Computed values

* cubic MoCoSi (molybdenum cobalt silicide) (F-43m, no. 216), (110) surface, 3.9 Å thick film: r2SCAN (remark: doubtful) WF 4.61 eV
* rock-salt VC, (001) surface, 10.3 Å thick film: WC WF 4.29 eV; vs measured: VC (Fm-3m): work function 3.85 eV (298 K)
* hcp Ru (P6₃/mmc, no. 194), (10-10) surface, 7.1 Å thick film: PBEsol WF 4.67 eV; vs measured: work function 4.6 eV (single crystal, (10-10) face, recommended from several methods)
* V₂CP MAX phase (P6₃/mmc, no. 194), (11-20) surface, 4.6 Å thick film: WC WF 4.23 eV
* alpha-Tb, (0001) surface, 5.8 Å thick film: PBE (remark: not the ground state) WF 3.31 eV; vs measured: Tb (P63/mmc): work function 3 eV (photoemission)
* AgCrSeTe (R3m), (11-20) surface, 3.8 Å film: LDA WF 4.81 eV
* orthorhombic TiVGe₄ (titanium vanadium germanide) (F222, no. 22), (110) surface, 6.4 Å thick film: PBEsol WF 4.43 eV
* B1 InN, (001) surface, 9.4 Å thick film: LDA (remark: doubtful) WF 4.67 eV
* tetragonal Zr₂CN (P4/mmm, no. 123), (110) surface, 11.6 Å thick film: RPBE WF 2.71 eV
* tetragonal Nb₄N₅ (niobium nitride) (I4/m, no. 87), (001) surface, 4.3 Å thick film: PBEsol WF 3.49 eV
* orthorhombic GaSbP₂ (Ima2, no. 46), (100) surface, 9.6 Å thick film: PBEsol WF 4.93 eV
* TiSn2S4Se2 (Cm), sheet, 2 layers: LDA (remark: doubtful) WF 6.07 eV
* pyrite-type PdSe₂, (110) surface, 8.8 Å thick film: PBE WF 4.90 eV; vs measured: PdSe2 (puckered pentagonal layered, Pbca): work function 4.88 eV (film, 20 layers, Kelvin probe force microscopy)
* rammelsbergite (NiAs2) (Pnnm), (001) surface, 5.4 Å film: r2SCAN WF 5.01 eV
* orthorhombic Hf₂TiN₃ (hafnium titanium nitride) (Immm, no. 71), (001) surface, 4.7 Å thick film: rev-vdW-DF2 WF 3.80 eV
* HfSeTe, neutral Se vacancy in a sheet, under +2% of biaxial strain in its plane, 36-atom cell: PBEsol (remark: doubtful) WF 4.69 eV
* ordered Mg₀.₅Zn₀.₅F₂, slab cut parallel to the (100) plane, ~13 Å thick ({110} of the parent tetragonal lattice), outermost F replaced by Br: PBE WF 5.38 eV
* ordered Zr₀.₅Ti₀.₅S₁.₂₅Se₀.₇₅, two-dimensional structure: PBEsol WF 5.57 eV
* Mn2GaAl (Pmmm), (110) surface, 10.9 Å film: PBE WF 4.53 eV
* delta-AuSn, (10-10) surface, 11.3 Å thick film: PBEsol WF 4.38 eV
* rhombohedral TaGe₂Sb (R3m, no. 160), (11-20) surface, 7.3 Å thick film: PBE WF 4.58 eV
* ZrV2N3 (P-3m1), (10-10) surface, 5.2 Å film: PBEsol WF 4.59 eV
* CoAl5 (P2/m), (001) surface, 6.5 Å film: PBE WF 4.13 eV
* TiIrO₄ (titanium iridium oxide), slab cut parallel to the (100) plane, ~10 Å slab cut parallel to the {110} planes of the tetragonal parent structure: LDA WF 6.16 eV
* rhombohedral NaBiAsBr (R3m, no. 160), two-dimensional structure, 3 monolayers: LDA (remark: doubtful) WF 3.75 eV
* ZrTiSnSe₆ (zirconium titanium tin selenide), I-for-Se substitution (I(Se)) (next to 2 Sn and 1 Ti) in a sheet, 5.56% I substitution: PBEsol (remark: doubtful) WF 5.43 eV
* rhombohedral BiRuO₃ (bismuth ruthenium oxide) (R3c, no. 161), (11-20) surface, 5.8 Å thick film: PBE WF 4.28 eV
* hexagonal Pt₂Si, (10-10) surface, 5.6 Å thick film: PBEsol WF 5.24 eV; vs measured: Pt2Si (I4/mmm): work function 5.6 eV (approximate mid-value of reported values)
* WMoSi4, (010) film, about 8 Å thick ({001} on the underlying tetragonal axes), with Al for the outermost Si: PBEsol WF 3.32 eV
* 4H-NbSe₂, two-dimensional structure, 3 monolayers: optB88-vdW WF 5.82 eV; vs measured: NbSe2 (P63/mmc): work function 5.9 eV
* BiIn₂SbTe₆, neutral In vacancy (V(In)) (site 2 of 2) in a sheet, calculated in a cell of 20 atoms: PBE (remark: doubtful) WF 4.53 eV
* hexagonal Ni₂AsBi (P-6m2, no. 187), (11-20) surface, 3.8 Å thick film: PBE+rVV10L WF 4.08 eV